| compound | space group | case | theory | theoretical Eg [eV] | experiment |
|---|---|---|---|---|---|
| P4SeS | P-1, No. 2 | - | PBE0+SOC | 1.79 | - |
| HfZrCN | P4/mmm, No. 123 | - | LDA | 0.00 | - |
| Cs2NaIrCl6 | Fm-3m, No. 225 | - | LDA | 1.27 | - |
| TiRhAs | F-43m, No. 216 | - | HSE06 | 1.66 | - |
| BiSb3S4Te2 | Cm | +1% uniaxial strain along [010] | HSE06+D3(BJ) | 0.94 | - |
| chalcostibite CuSbS2 | Pnma, No. 62 | +3.6% strain applied along the [100] axis | TPSSh | 1.45 | unstrained CuSbS2 (Pnma): band gap = 1.4 eV (powder, diffuse reflectance) |
| CsRb2SbF6 | R3, No. 146 | - | MGGAC | 5.09 | - |
| GeC | R3m, No. 160 | - | PBE0 | 3.39 | - |
| V2MoO8 | Cmm2, No. 35 | - | GLLB-SC | 2.42 | - |
| Ga3Al2N2As3 | R3m, No. 160 | - | HSE12s | 0.00 | - |
| Ti2VMoN4 | P-6m2, No. 187 | - | HSE06 | 0.00 | - |
| Ti3Mo2Rh | P4/mmm, No. 123 | - | HSEsol+SOC | 0.00 | - |
| Be2CdZn2Te5 | R3m, No. 160 | - | HSE06 | 2.35 | - |
| Ti3Fe2Zn | P4/mmm, No. 123 | under 2.5 GPa | rMS-RPBEl | 0.00 | - |
| MgHgSe2 | I-42d | -2% uniaxial strain along [001] | DD-r2SCANH | 1.97 | - |
| Cs2Rb2BeAsP | R3m, No. 160 | - | HSE06 | 1.41 | - |